DFT results

Task: estimate the the learned potential PET-MAD, at its own relaxed structure and not DFT's result for BeP2 (P42/ncm).
Answer: MLIP-relaxed volume 16.53 A^3/atom, MLFF-predicted E_form after MLFF relaxation -0.199 eV atom⁻¹ and energy relative to competing phases from a machine-learning potential at its own optimized geometries 201 meV/atom

Q: What does the learned potential PET-MAD, at its own relaxed structure and not DFT's give for ScAlSiO5 (C2/c)?
A: The MLIP-relaxed volume is 10.88 A^3/atom, the MLFF-predicted E_form after MLFF relaxation is -3.347 eV atom⁻¹ and the energy relative to competing phases from a machine-learning potential at its own optimized geometries is 58 meV/atom.

Task: estimate the the learned potential PET-MAD, at its own relaxed structure and not DFT's result for monoclinic SrTiTeO5 (P21/c, no. 14).
Answer: MLIP-relaxed volume 15.24 A^3/atom, MLFF-predicted E_form after MLFF relaxation -2.483 eV atom⁻¹ and energy relative to competing phases from a machine-learning potential at its own optimized geometries 90 meV/atom

Q: What does the learned potential PET-MAD, at its own relaxed structure and not DFT's give for rhombohedral MoIrAl3 (R-3m, no. 166)?
A: The MLIP-relaxed volume is 15.23 A^3/atom, the MLFF-predicted E_form after MLFF relaxation is -0.556 eV atom⁻¹ and the energy relative to competing phases from a machine-learning potential at its own optimized geometries is 95 meV/atom.

Task: estimate the the learned potential PET-MAD, at its own relaxed structure and not DFT's result for monoclinic YMgTiN3 (C2/c, no. 15).
Answer: MLIP-relaxed volume 11.89 A^3/atom, MLFF-predicted E_form after MLFF relaxation -1.560 eV atom⁻¹ and energy relative to competing phases from a machine-learning potential at its own optimized geometries 151 meV/atom

Q: What does the learned potential PET-MAD, at its own relaxed structure and not DFT's give for monoclinic zirconium(IV) fluoride (ZrF4) (P21/c, no. 14)?
A: The MLIP-relaxed volume is 12.02 A^3/atom, the MLFF-predicted E_form after MLFF relaxation is -4.054 eV atom⁻¹ and the energy relative to competing phases from a machine-learning potential at its own optimized geometries is -1157 meV/atom.
Measurements on ZrF4 (P42/m) find a volume of 12.04 Å³/atom (293 K, diffraction). Measurements on ZrF4 (monoclinic, C2/c) find a formation enthalpy of -1911.3 kJ/mol (298 K).

Task: estimate the the learned potential PET-OMATPES, at its own relaxed structure and not DFT's result for trigonal V4Pt5Te2 (P-3m1, no. 164).
Answer: MLIP-relaxed volume 19.25 A^3/atom, MLFF-predicted E_form after MLFF relaxation -0.415 eV atom⁻¹ and energy relative to competing phases from a machine-learning potential at its own optimized geometries 185 meV/atom

Q: What does the learned potential PET-MAD, at its own relaxed structure and not DFT's give for orthorhombic ordered In0.5Ga0.5O (Pna21, no. 33)?
A: The MLIP-relaxed volume is 17.93 A^3/atom, the MLFF-predicted E_form after MLFF relaxation is -1.571 eV atom⁻¹ and the energy relative to competing phases from a machine-learning potential at its own optimized geometries is 124 meV/atom.

Task: estimate the the learned potential PET-OMATPES, at its own relaxed structure and not DFT's result for orthorhombic CaNi2TiO6 (Pnma, no. 62).
Answer: MLIP-relaxed volume 10.40 A^3/atom, MLFF-predicted E_form after MLFF relaxation -2.182 eV atom⁻¹ and energy relative to competing phases from a machine-learning potential at its own optimized geometries 53 meV/atom

Q: What does the learned potential PET-MAD, at its own relaxed structure and not DFT's give for trigonal AlHfBO5 (P31, no. 144)?
A: The MLIP-relaxed volume is 10.05 A^3/atom, the MLFF-predicted E_form after MLFF relaxation is -3.097 eV atom⁻¹ and the energy relative to competing phases from a machine-learning potential at its own optimized geometries is 189 meV/atom.

Task: estimate the the learned potential PET-MAD, at its own relaxed structure and not DFT's result for monoclinic Ga2Hf2O7 (Pc, no. 7).
Answer: MLIP-relaxed volume 13.60 A^3/atom, MLFF-predicted E_form after MLFF relaxation -2.338 eV atom⁻¹ and energy relative to competing phases from a machine-learning potential at its own optimized geometries 690 meV/atom

Task: estimate the the learned potential PET-MAD, at its own relaxed structure and not DFT's result for tetragonal BaZrP (P4/nmm, no. 129).
Answer: MLIP-relaxed volume 31.51 A^3/atom, MLFF-predicted E_form after MLFF relaxation -1.084 eV atom⁻¹ and energy relative to competing phases from a machine-learning potential at its own optimized geometries 71 meV/atom

Q: What does the learned potential PET-MAD, at its own relaxed structure and not DFT's give for monoclinic La2ZnO4 (P21/m, no. 11)?
A: The MLIP-relaxed volume is 14.31 A^3/atom, the MLFF-predicted E_form after MLFF relaxation is -3.054 eV atom⁻¹ and the energy relative to competing phases from a machine-learning potential at its own optimized geometries is 55 meV/atom.

Task: estimate the the learned potential PET-OMATPES, at its own relaxed structure and not DFT's result for orthorhombic CsMn2SbBr2 (Cmm2, no. 35).
Answer: MLIP-relaxed volume 30.51 A^3/atom, MLFF-predicted E_form after MLFF relaxation -1.065 eV atom⁻¹ and energy relative to competing phases from a machine-learning potential at its own optimized geometries 81 meV/atom

Q: What does the learned potential PET-OMATPES, at its own relaxed structure and not DFT's give for monoclinic MnAl2 (C2/c, no. 15)?
A: The MLIP-relaxed volume is 14.06 A^3/atom, the MLFF-predicted E_form after MLFF relaxation is -0.244 eV atom⁻¹ and the energy relative to competing phases from a machine-learning potential at its own optimized geometries is 47 meV/atom.

Q: What does the learned potential PET-OMATPES, at its own relaxed structure and not DFT's give for Pt2CrTiO6 (R3)?
A: The MLIP-relaxed volume is 11.06 A^3/atom, the MLFF-predicted E_form after MLFF relaxation is -1.473 eV atom⁻¹ and the energy relative to competing phases from a machine-learning potential at its own optimized geometries is 386 meV/atom.

Q: What does the learned potential PET-MAD, at its own relaxed structure and not DFT's give for monoclinic ditungsten trinitride (W2N3) (Cm, no. 8)?
A: The MLIP-relaxed volume is 10.94 A^3/atom, the MLFF-predicted E_form after MLFF relaxation is -0.489 eV atom⁻¹ and the energy relative to competing phases from a machine-learning potential at its own optimized geometries is -44 meV/atom.

Task: estimate the the learned potential PET-MAD, at its own relaxed structure and not DFT's result for rhombohedral Pd3C2 (R-3c, no. 167).
Answer: MLIP-relaxed volume 13.47 A^3/atom, MLFF-predicted E_form after MLFF relaxation 0.691 eV atom⁻¹ and energy relative to competing phases from a machine-learning potential at its own optimized geometries 691 meV/atom

Task: estimate the the learned potential PET-MAD, at its own relaxed structure and not DFT's result for tetragonal CuP (I4/mmm, no. 139).
Answer: MLIP-relaxed volume 16.95 A^3/atom, MLFF-predicted E_form after MLFF relaxation -0.033 eV atom⁻¹ and energy relative to competing phases from a machine-learning potential at its own optimized geometries 97 meV/atom

Task: estimate the the learned potential PET-MAD, at its own relaxed structure and not DFT's result for triclinic GeNb2O5 (P1, no. 1).
Answer: MLIP-relaxed volume 14.67 A^3/atom, MLFF-predicted E_form after MLFF relaxation -2.428 eV atom⁻¹ and energy relative to competing phases from a machine-learning potential at its own optimized geometries 92 meV/atom

Q: What does the learned potential PET-MAD, at its own relaxed structure and not DFT's give for trigonal Hf2Ga2N (P321, no. 150)?
A: The MLIP-relaxed volume is 15.08 A^3/atom, the MLFF-predicted E_form after MLFF relaxation is -0.919 eV atom⁻¹ and the energy relative to competing phases from a machine-learning potential at its own optimized geometries is 131 meV/atom.

Q: What does the learned potential PET-MAD, at its own relaxed structure and not DFT's give for BeSnN2 (I-42d)?
A: The MLIP-relaxed volume is 11.03 A^3/atom, the MLFF-predicted E_form after MLFF relaxation is -0.426 eV atom⁻¹ and the energy relative to competing phases from a machine-learning potential at its own optimized geometries is 86 meV/atom.

Q: What does the learned potential PET-MAD, at its own relaxed structure and not DFT's give for monoclinic SrLaAl (P21/m, no. 11)?
A: The MLIP-relaxed volume is 35.51 A^3/atom, the MLFF-predicted E_form after MLFF relaxation is -0.230 eV atom⁻¹ and the energy relative to competing phases from a machine-learning potential at its own optimized geometries is 74 meV/atom.

Q: What does the learned potential PET-OMATPES, at its own relaxed structure and not DFT's give for monoclinic Hf6V2Ge (Cm, no. 8)?
A: The MLIP-relaxed volume is 19.42 A^3/atom, the MLFF-predicted E_form after MLFF relaxation is -0.167 eV atom⁻¹ and the energy relative to competing phases from a machine-learning potential at its own optimized geometries is 76 meV/atom.